| compound | symmetry | case | method | theoretical minimum direct energy gap [eV] | expt. |
|---|---|---|---|---|---|
| monoclinic Ga2Te5 | C2/m | sheet, 2 layers thick | PBEsol+D3(BJ) | 0.745 | Ga2Te5 (I4/m): smallest direct gap 1.36 eV (film, optical absorption corrected for scattering) |